{"formula": "GaInBAs3", "sg": "Imm2, No. 44", "xc": "PBEsol", "G_VRH [GPa]": 40.06, "Young's modulus E in the Hill approximation [GPa]": 102.4, "ν (Hill average)": 0.278, "Vickers hardness predicted by an empirical model [GPa]": 6.050, "isotropic aggregate VP [km s⁻¹]": 4.853, "transverse elastic wave velocity in the polycrystal [km s⁻¹]": 2.691}
{"formula": "ReW", "sg": "Pm-3m, No. 221", "xc": "PBEsol", "bulk elastic modulus [GPa]": 358}
{"formula": "CsCl-type osmium monosilicide", "xc": "PBEsol", "ν (Hill average)": 0.306, "isotropic aggregate VP [km s⁻¹]": 5.947, "transverse elastic wave velocity in the polycrystal [km s⁻¹]": 3.145, "θD from elastic constants [K]": 448.7}
{"formula": "zinc-blende boron phosphide", "sg": "F-43m, No. 216", "case": "2 GPa", "lab value": "BP (F-43m) at ambient pressure: volume 11.77 Å³/atom (diffraction)", "xc": "PBE+D4", "volume per atom [Å³/atom]": 11.3}